DFT results

Formula  Symmetry  Case  lab value  Functional  Atomic volume [Å³/atom]
C9H8BrNO  P-1, triclinic  under 2 GPa  C9H8BrNO (P-1) at ambient pressure: volume = 10.67 Å³/atom (298 K, diffraction)  r2SCAN+D3(BJ)  9.0